## BaLa2O2 in I4/mmm, +3% biaxial strain in the (110) plane
DFT-r2SCAN results
a: 4.229 angstrom
c: 20.43 angstrom
mass per unit volume: 4.069 g/cm³
mean nearest-neighbour distance: 2.764 angstrom
shortest Ba–neighbor distance in the first coordination shell: 4.229 angstrom
longest Ba bond length in the first coordination shell: 4.229 angstrom

## Zr2N in I41/amd, no. 141
DFT-r2SCAN results
mass per unit volume: 6.624 g/cm³
mean nearest-neighbour distance: 2.240 angstrom
a: 4.522 angstrom
c: 9.632 angstrom
⟨d⟩ from the Zr site to its 3 NNs: 2.258 angstrom

## Al2Fe3Ti in P4/mmm, no. 123
DFT-HSE06 results
magnetic moment per atom: 0.40 Bohr magnetons per atom

## PtRh3Ca2 in R-3m, no. 166
optB88-vdW results
formation energy per atom: -0.68 eV per atom

## AuMo2 in I4/mmm, no. 139, under 10 GPa pressure
mBEEF results
atomic volume: 15.1 Å³ per atom

## C14H12F12I2N2 in P-1, no. 2, under 4 GPa pressure
SCAN+rVV10 results
remark: doubtful
mh* (harmonic average over directions): 3.394 m₀

## Li4Nb4SO7 in Cm, +1.5% biaxial strain in the (001) plane
BEEF-vdW results
remark: doubtful
average electron effective mass: 2.76 m₀

## AlCoIrTi in F-43m, no. 216
optPBE-vdW results
formation energy per atom: -0.84 eV per atom

## Al2MoTi3 in P4/mmm, no. 123
TM results
DOS within ~0.2 eV of EF: 0.664 states/eV per atom

## iron digermanide (FeGe2) in P4/mmm, no. 123, ferromagnetic
AM05 results
DOS within ~0.4 eV of EF: 0.578 states/eV per atom
spin polarization near the Fermi level: 12.09 %
maximum local spin moment: 0.153 μ_B
measured: FeGe2 (tetragonal Al2Cu type, I4/mcm): ordered moment 1.2 μB (for Fe)

## Ir2FeGe in Fm-3m, no. 225
PET-OMat-S (machine-learned potential) results
formation energy per atom: 0.03 eV per atom

## EuMgSb in I4/mmm
MACE-MPA-0 (machine-learned potential) results
incompressibility: 42 GPa

## MnRhAsO in Pmmn, spins up-down-up-down
WC results
magnetic moment per atom: 0.00 Bohr magnetons per atom

## zinc metagermanate (ZnGeO3) in Amm2, no. 38
evGW@r²SCAN results
computed VBM–CBM gap: 4.94 eV

## C4H8N10O8 in P-1
SOGGA results
remark: doubtful
mh* (harmonic average over directions): 7.058 m₀

## Mo3Ru3AgAl in Pmm2, +4.5% shear strain between [010] and [001]
WC results
computed VBM–CBM gap: 0.00 eV